Pd3AgCu2Sn2 (space group Pm, monoclinic) (+1.6% biaxial strain in the (001) plane, other dimensions held) was studied in PBE, where its average distance from each atom to its closest neighbor equals 2.753 Å, its min. Cu–1NN distance equals 2.731 Å and its longest Cu–neighbour distance in the first coordination sphere equals 3.358 Å.
Within PBE, Zr2TiSiO8 (space group Cmmm, orthorhombic) (-3% uniaxial strain along [100], other dimensions held) (remark: doubtful) is found to have an electron effective mass of 1.66 m_e.
Within PBEsol, Al2B3N5 (space group R3m, rhombohedral) is found to have an orientationally averaged effective hole mass (harmonic average) of 1.017 m_e.
Within PET-OMAD-S (machine-learned potential), In2GaP3 (space group Imm2) (remark: without LO-TO splitting) is found to have a highest-frequency Γ mode without LO–TO splitting of 355 cm⁻¹.
Mg3Al2N4 (space group C2/c, monoclinic) (-1.5% uniaxial strain along [001]) was studied in PBE+D3(BJ), where its strain-induced change in total energy equals 0.978 meV per atom and its longitudinal stress in uniaxial tension (+) or compression (−) equals -1.877 GPa.
PbSc2SnO6 (space group R32) was studied in r²SCAN, where its orientationally averaged effective hole mass (harmonic average) equals 3.164 m_e.
Within PBE, InAlNSb (space group Cm) (on the lattice of InGaNSb) is found to have an average distance from each atom to its closest neighbor of 2.014 Å and a mean distance between the Al site and its first-shell neighbors of 1.846 Å.
Within PBEsol, Li2Cu2NCl (space group Immm, orthorhombic) (+0.5% biaxial strain in the (010) plane) is found to have a longest Li–neighbour distance in the first coordination sphere of 2.006 Å and a relative change in the (010) interplanar spacing of -0.285 %.
Within PBE, Pt2Ni2GeSi3 (space group Pm) (+2% biaxial strain in the (010) plane, other dimensions held) is found to have an average distance from each atom to its closest neighbor of 2.378 Å, a min. Si–1NN distance of 2.300 Å and a longest Si–neighbour distance in the first coordination sphere of 2.773 Å.
Within PBE+U, Fe6HgO8 (space group Fm-3m, cubic) is found to have a formation enthalpy of -1.22 eV/atom.
Ti4Co5Ni (space group P4/mmm, tetragonal) (+1% biaxial strain in the (110) plane) was studied in r²SCAN (remark: doubtful), where its volume per atom equals 13.0 A^3/atom.
ilmenite-type MnSnO3 (space group R-3) was studied in PBE, where its a-axis lattice constant equals 5.419 Å, its length of lattice vector c equals 14.65 Å, its theoretical density equals 5.926 g/cm3, its average distance from each atom to its closest neighbor equals 2.086 Å, its min. Sn–1NN distance equals 2.077 Å and its longest Sn–neighbour distance in the first coordination sphere equals 2.158 Å. Experimentally, it has a = 5.359, c = 14.505 Å (diffraction).
Si4C3Ge (space group Amm2, orthorhombic) (-2% uniaxial strain along [001]) was studied in PET-OMat-S (machine-learned potential), where its strain-induced change in total energy equals 3.304 meV per atom and its longitudinal stress in uniaxial tension (+) or compression (−) equals -4.111 GPa.
alpha-quartz silicon dioxide (at 20 GPa) was studied in PBE, where its a-axis lattice constant equals 4.463 Å, its length of lattice vector c equals 5.176 Å, its theoretical density equals 3.352 g/cm3, its average distance from each atom to its closest neighbor equals 1.606 Å, its min. O–1NN distance equals 1.606 Å and its longest O–neighbour distance in the first coordination sphere equals 1.619 Å. As measured, SiO2 (low quartz (α quartz), P3121) at ambient pressure has a = 4.913, c = 5.405 Å. As measured, SiO2 (quartz, P3121) at ambient pressure has a density of 2.6 g/cm³ (citrine variety).
Within PBE, MgZnGa4O8 (space group F-43m, cubic) is found to have a lowest zone-centre optic mode frequency (negative when imaginary) of 127.1 cm⁻¹, an average high-frequency dielectric constant of 3.975, a n∞ (orientational average) of 1.994 and a signed birefringence (nε − nω) of 0.000. Experimentally, Zn0.5Mg0.5Ga2O4 (alloy, spinel, Fd-3m) has a refractive index of 1.935 (single crystal, at 800 nm, ellipsometry).
Within PET-OMat-S (machine-learned potential), Fe3C2Ge (space group P63/mmc, hexagonal) is found to have a Hill shear modulus of 37.56 GPa, a Young's modulus (Voigt–Reuss–Hill average) of 105.2 GPa, an elastic modulus C11 of 285.6 GPa, an elastic modulus C12 of 156.1 GPa, an elastic modulus C13 of 126.3 GPa and an elastic modulus C33 of 220.5 GPa.